Simulation summary

Within r2SCAN, BaLa8Co4 (I4/m) is found to have a bulk modulus of 29 GPa.
Within Boltzmann equation in the hybrid HSE06, ZnCu2GeTeS3 (P1) (temperature: 300) is found to have a mean lattice thermal conductivity in HSE06 at 300 K of 4.77 W/(m K), a lattice thermal conductivity in its worst direction at 300 K by the Boltzmann equation in HSE06 of 4.27 W/(m K), a ratio of the best direction's lattice thermal conductivity to the worst's at 300 K by the Boltzmann equation in HSE06 of 1.20, a mean width of the phonons, as a share of their frequency, at 300 K by the Boltzmann equation in HSE06 of 3.57 % and a share of the lattice thermal conductivity that is tunnelling between modes at 300 K by the Boltzmann equation in HSE06 of 2.51 %.
Within DD-r2SCANH with spin-orbit coupling, GaMgCuTe3 (Cm) is found to have an excess of the least direct gap over the band gap by DD-r2SCANH of 0.09 eV.
Sc4MgAg3 (Pmmm) was studied in phonons alone in r2SCAN, at 300 K, where its mean free path of electrons at 300 K in r2SCAN, with any correction for spin-orbit coupling equals 3.8 nm and its phonon-limited resistivity at 300 K in r2SCAN, with any correction for spin-orbit coupling equals 38.66 μΩ cm.
SrP (P-62m) was studied in HSE06+D3, where its computed band gap equals 1.2 eV.
Mg7Ag2 (P-3m1) was studied in phonons alone in r2SCAN, at 300 K, where its mean free path of electrons at 300 K in r2SCAN, with any correction for spin-orbit coupling equals 19.3 nm and its phonon-limited resistivity at 300 K in r2SCAN, with any correction for spin-orbit coupling equals 7.52 μΩ cm.
Within phonons alone in r2SCAN, at 300 K, Ag2MgSr2 (C2/c) is found to have a mean free path of electrons at 300 K in r2SCAN, with any correction for spin-orbit coupling of 9.6 nm and a phonon-limited resistivity at 300 K in r2SCAN, with any correction for spin-orbit coupling of 22.89 μΩ cm.
Within anisotropic Eliashberg theory in r2SCAN, CdY2Ge2 (P4/mbm) is found to have a superconducting temperature by anisotropic Eliashberg theory in r2SCAN of 0.0 K.
Within r2SCAN+rVV10, ilmenite SnTiO3 is found to have a volume of 15 Å³/atom.
Within r2SCAN+rVV10, the (10-1) surface plane of MoTa12O33 (C2) is found to have a surface energy of 1.2 J/m2.
In experiments on ZnGeN2 (Pna21), the band gap is 3.3 eV (orthorhombic, direct). beta-NaFeO2-type ZnGeN2 was studied in HSE06, where its computed least direct gap equals 3.21 eV.
Within G0W0 from r2SCAN, Ga3InO6 (P-1) is found to have a computed least direct gap by G0W0, before the exciton of 4.48 eV.
GaK3F6 (Fm-3m) was studied in r2SCAN with independent particles and HSE06's gap, at 589 nm, where its birefringence at 589 nm, if that lies below the direct gap equals 0.000 and its refractive index at 589 nm, if that lies below the direct gap equals 1.40.
Within r2SCAN, NbRbCl6 (C2/c) is found to have an electronic permittivity by r2SCAN of 3.65.
GaScO3 (Pna21) was studied in r2SCAN, where its electronic permittivity by r2SCAN equals 4.00.
Experimentally, Sn2IF3 (Cmcm) has a volume of 22.97 Å³/atom (diffraction). Within HSE06, Sn2IF3 (C2221) is found to have a volume of 25 Å³/atom.